Calculated properties

Crystal & Space group & System & measured & Functional & Result \\
\hline
TaNbN2 & Cmc21, orthorhombic & - & - & GGA-PBEsol & length of lattice vector a 5.731 Å; lattice parameter b 5.859 Å; c-axis lattice parameter 5.074 Å; D_calc 11.77 g/cm³; mean NN distance 2.213 Å \\
Au3In & Pmmn, orthorhombic & -0.75% equibiaxial strain in (001) & Au3In (Pmmn): a = 4.746, b = 5.864, c = 5.168 Å (X-ray diffraction, on the paper's own axes) & r²SCAN & length of lattice vector a 4.657 Å; lattice parameter b 5.976 Å; c-axis lattice parameter 5.261 Å; D_calc 16.01 g/cm³; mean NN distance 2.899 Å; shortest In–X distance (X in the first shell) 2.895 Å \\
TiSe2 & P21/m, monoclinic & - & TiSe2 (hexagonal, P-3m1): density 5.26 g/cm³ & GGA-PBEsol & length of lattice vector a 6.037 Å; lattice parameter b 3.535 Å; c-axis lattice parameter 6.281 Å; D_calc 5.293 g/cm³; mean NN distance 2.530 Å; average bond length from Ti to its 7 closest atoms 2.691 Å \\
Ti2VSi2Ge & Cmmm, orthorhombic & - & - & r²SCAN & length of lattice vector a 3.549 Å; lattice parameter b 4.313 Å; c-axis lattice parameter 11.21 Å; D_calc 5.333 g/cm³; mean NN distance 2.549 Å \\
In2Ga2P3Sb & Cmm2, orthorhombic & - & - & r²SCAN & length of lattice vector a 8.209 Å; lattice parameter b 8.276 Å; c-axis lattice parameter 5.885 Å; D_calc 4.849 g/cm³; mean NN distance 2.476 Å; average bond length from P to its 4 closest atoms 2.496 Å \\
VMnGa & I4mm & - & - & GGA-PBEsol & length of lattice vector a 2.962 Å; c-axis lattice parameter 8.428 Å; D_calc 7.889 g/cm³; mean NN distance 2.450 Å \\
HfTi2N2 & Immm, orthorhombic & at 7.5 gigapascals & - & r²SCAN & length of lattice vector a 3.082 Å; lattice parameter b 4.072 Å; c-axis lattice parameter 9.482 Å; D_calc 8.435 g/cm³; mean NN distance 2.077 Å; shortest Ti–X distance (X in the first shell) 2.045 Å \\
MnRh2Ga & Fm-3m, cubic & - & - & r²SCAN & length of lattice vector a 6.020 Å; D_calc 10.06 g/cm³; mean NN distance 2.607 Å; shortest Mn–X distance (X in the first shell) 2.607 Å; maximum first-shell Mn–neighbour separation r_max 2.607 Å \\